Computed values

At the DFT (PBEsol) level, D0a Cu₃Al (-2% biaxial strain in the (001) plane) shows a DOS within ~0.2 eV of EF of 0.297 states/eV per atom, a strain energy of 8.136 meV per atom and an average in-plane stress (σxx + σyy)/2 (tensile > 0) of -5.351 GPa.
According to PET-OMat-S (machine-learned potential), SnSi6Ge7 in R3 has a lowest q = 0 optical phonon frequency ν_opt (minus sign if imaginary) of 85.08 cm^-1.
According to DFT-LDA, TaAl in Cmmm has a DOS within ~0.2 eV of EF of 0.351 states/eV per atom and an average electron speed at the Fermi level of 5.742 10⁵ m/s.
According to SevenNet-l3i5 (machine-learned potential), TaNbAsP in Cm has a Hill-averaged shear modulus GH of 87.72 GPa, an E_VRH of 227.1 GPa, a Voigt-Reuss-Hill Poisson ratio ν_VRH of 0.294, a speed of sound (longitudinal, polycrystalline) of 5.694 km/s, a transverse elastic wave velocity in the polycrystal of 3.073 km/s and a Debye temperature (elastic) of 397.4 K.
At the HSE06 hybrid DFT level, Li₂VNbO₆ in R-3 (on the lattice of Li2TaNbO6) shows a calculated smallest direct gap of 2.368 eV.
According to GFN1-xTB (tight binding), 6H-SiC (+2.4% biaxial strain in the (11-20) plane) has a hole effective mass (harmonic mean over directions) of 1.001 m_e. Experimentally, unstrained SiC (6H, P63mc) has a hole mass of 1 m_e (single overall value).
According to DFT (PBEsol), PdNiSi₂ in P2₁ (-1.5% uniaxial strain along [001]) has a DOS within ~0.2 eV of EF of 0.314 states/eV per atom and a strain energy of 0.679 meV per atom.
According to GFN1-xTB (tight binding), diamond cubic Si in Fd-3m (at 3 GPa) has a bulk modulus K of 104 GPa. When Si (diamond, Fd-3m) at ambient pressure is measured, the bulk modulus is 98 GPa.
At the DFT (PBE) level, ordered Ge₀.₅Sn₀.₅O₂ in P2₁/c shows a cell volume per atom of 11.1 Å³ per atom.
According to MACE-MPA-0+D3(BJ) (machine-learned potential), ordered W₀.₅Mo₀.₅S₁.₅Se₀.₅ in P3m1 has a cell volume per atom of 18.5 Å³ per atom.
At the DFT (PBE) level, CdHf₅ in P-62m shows a cell volume per atom of 22.3 Å³ per atom.
At the DFT (PBEsol) level, cubic CaRuO3 in Pm-3m shows a cell volume per atom of 11.5 Å³ per atom. In experiments on CaRuO3 (Pnma), the volume is 11.29 Å³/atom (diffraction).
According to r2SCAN meta-GGA, Pb₃Sn₃STe₅ in Pmmm (-0.75% uniaxial strain along [001]) has a cell volume per atom of 32.3 Å³ per atom.
According to DFT (PBEsol), Ga₂Al₂SiO₈ in Cm (+0.75% biaxial strain in the (001) plane) has a calculated smallest direct gap of 3.275 eV.
According to DFT (PBE), a sheet of MgSnS₂ has a heat of formation of -0.72 eV/atom.
At the DFT (PBEsol) level, Sn2Ge5Si in Fmm2 shows an E − E(I-4 ordering) of 20.65 meV per atom.
At the DFT (PBEsol) level, Rb₄GaTaF₁₂ in P-3m1 shows a crystal density of 4.282 g/cm³, a mean nearest-neighbor separation of 2.098 Å, a lattice constant a of 5.953 Å, a c lattice constant of 10.37 Å and an avg. NN distance at the Ta site (6 neighbors) of 1.909 Å.
According to DFT (PBEsol), Pb₂ZrSnO₆ in Pmm2 (+3.6% biaxial strain in the (010) plane, other dimensions held) has a hole effective mass (harmonic mean over directions) of 0.690 m_e and an average in-plane stress (σxx + σyy)/2 (tensile > 0) of 8.684 GPa.
According to DFT (PBE), Cr₆GaBi in P-6m2 has a magnetic moment of 0.10 μB/atom.
According to PET-OMAD-S (machine-learned potential), ordered K₀.₅Rb₀.₅Au in Fm-3m has a heat of formation of -0.09 eV/atom.
At the HSE03 level, Na₃AsSe₃ in P2₁3 (-1.2% biaxial strain in the (001) plane) (remark: doubtful: the k-points may have missed a band edge, or a crossing of bands) shows a calculated band-gap energy of 2.69 eV.
At the PBE+U level, Gd₃Au₂HgGa₈ in Immm shows a heat of formation of -0.49 eV/atom.
At the DFT (PBE) level, ordered Ta₀.₅Nb₀.₅N in P-6 shows a DOS within ~0.4 eV of EF of 0.126 states/eV per atom.
According to HSE06@PBE, CaRh2O4 in Fd-3m (+1.5% uniaxial strain along [111]) has a calculated band-gap energy of 2.84 eV.